DFT results

K3AsSe3 in P213 was studied in r2SCAN+rVV10, where its 1D u_rms(K) at 298 K equals 0.168 Å, its 1D u_rms(As) at 298 K equals 0.154 Å and its 1D u_rms(Se) at 298 K equals 0.156 Å.

Ba2GdInSe5 in Cmc21 was studied in r2SCAN+rVV10, where its highest lattice vibrational frequency equals 249 1/cm, its highest longitudinal-optic mode frequency at the Brillouin zone centre equals 249 1/cm, its DOS-weighted average phonon frequency ω_av equals 116 1/cm, its Debye characteristic temperature from the first moment of the phonon spectrum equals 223 K, its width of the widest forbidden frequency range between phonon bands equals 22 1/cm and its ZPVE equals 21.6 meV per atom.

Within DFT (r2SCAN), CuCoAlSe4 in P4122 (temperature: 300 K) is found to have a median mean free path (MFP) of heat-conducting phonons of 87 nm, a median group speed of heat-conducting phonon modes of 2.3 km/s and a median relaxation time τ of the heat carriers of 36 ps.

P-type carriers in Ba2InAsS5 in Cmc21 was studied in r2SCAN + SOC, where its max. power factor/τ (T = 300 K) equals 12 ×10¹⁰ W/(m K² s), its max. power factor/τ (T = 600 K) equals 21 ×10¹⁰ W/(m K² s) and its max. power factor/τ (T = 900 K) equals 24 ×10¹⁰ W/(m K² s).

chantalite (CaAl2SiO4(OH)4) was studied in DFT (r2SCAN), where its 1D u_rms(Ca) at 0 K equals 0.046 Å, its 1D u_rms(Al) at 0 K equals 0.044 Å, its 1D u_rms(H) at 0 K equals 0.138 Å, its 1D u_rms(Si) at 0 K equals 0.040 Å and its 1D u_rms(O) at 0 K equals 0.055 Å.

Holes in WO3 in P-421m was studied in r2SCAN + SOC, where its Seebeck coefficient at 600 K and a carrier concentration of 1e+18 cm⁻³ equals 742 uV/K, its Seebeck coefficient at 600 K and a carrier concentration of 1e+19 cm⁻³ equals 544 uV/K, its Seebeck coefficient at 600 K and a carrier concentration of 1e+20 cm⁻³ equals 346 uV/K and its Seebeck coefficient at 600 K and a carrier concentration of 1e+21 cm⁻³ equals 163 uV/K.

Within r2SCAN+U, BaCaMn2O5 in P4/mmm (at 300 K) is found to have a phononic part of the thermal conductivity for heat flow along the crystallographic a axis of 11 W/(m·K), a LTC along the b-axis of 11 W/(m·K) and a κ_L,c of 5.1 W/(m·K).

MgTa2O6 in Pmn21 was studied in DFT (r2SCAN), where its refractive index n_a (E ∥ a) equals 2.218, its refractive index for polarisation parallel to the b-axis equals 2.241 and its n_c equals 2.133. Experiment gives MgTa2O6 (P42/mnm) a refractive index of 2.07 (in the basal plane, direct focusing in a polarizing microscope) and a refractive index of 2.18 (along c, direct focusing in a polarizing microscope).